* ZrGe3O8 (Cmmm): rigid-ion Morse (force field) volume per atom 10 Å³/atom
* In5GaAlN7 (R3m), +1.2% (0001) biaxial strain: DFT (PBE) volume per atom 15 Å³/atom
* HgZn4S5 (R3m), -0.5% uniaxial strain along [1-100]: MACE-MPA-0 (machine-learned potential) volume per atom 21 Å³/atom
* CSi4 (Cm): SevenNet-0 (machine-learned potential) volume per atom 15 Å³/atom
* PtSi (F-43m): DFT (PBEsol) volume per atom 19 Å³/atom; vs expt.: PtSi (Pnma): volume 14.79 Å³/atom (diffraction)
* Fe4Co3Ni (Cmmm): EAM (force field) volume per atom 11 Å³/atom
* Ge2SeTe (R-3m): MACE-MPA-0 (machine-learned potential) volume per atom 25 Å³/atom
* VNi3Si8 (Cmmm): PET-OMat-S (machine-learned potential) volume per atom 14 Å³/atom
* Zn4SeS3 (P-43m): DFT (PBEsol) volume per atom 20 Å³/atom
* Ba3Si4 (P4_2/mnm), +1.5% (110) biaxial strain: PET-MAD-S 1.6+D3(BJ) (machine-learned potential) volume per atom 31 Å³/atom
* RhCo3Ni4Al8 (P4/mmm), -1.2% [001] uniaxial strain: DFT (LDA) volume per atom 11 Å³/atom
* CaPbPt3O8 (R3m): MACE-MPA-0 (machine-learned potential) volume per atom 14 Å³/atom
* TiWO5 (Pm), under 5 GPa: MACE-MPA-0 (machine-learned potential) volume per atom 12 Å³/atom
* CuPt-ordered GaAlAs2: MACE-MPA-0 (machine-learned potential) volume per atom 24 Å³/atom
* LaLuTa2O8 (P2): DFT (PBE) volume per atom 13 Å³/atom
* Li5BiO (F-43m), under 2 GPa: PET-OMAD-S+D3(BJ) (machine-learned potential) volume per atom 15 Å³/atom
* Y3Si6N11 (P4bm), under 3 GPa: DFT (PBEsol) volume per atom 12 Å³/atom
* Sc2AlN3 (P-3m1): DFT (PBEsol) volume per atom 10 Å³/atom
* rutile NiF2 (P42/mnm): DFT (PBE) volume per atom 11 Å³/atom; vs expt.: volume 11.11 Å³/atom (diffraction)
* double perovskite Ba2ScNbO6 (Fm-3m): PET-OMat-S+D3(BJ) (machine-learned potential) volume per atom 14 Å³/atom
* dibarium silicide (Fm-3m): BLYP+D3(BJ) volume per atom 42 Å³/atom
* barium aluminum tantalate (P4/mmm), -2% (001) biaxial strain: MACE-MPA-0 (machine-learned potential) volume per atom 13 Å³/atom
* AlInN2 (R-3m): DFT (PBE) volume per atom 11 Å³/atom
* Co2Pd2Mn (R3m): DFT (PBEsol) volume per atom 13 Å³/atom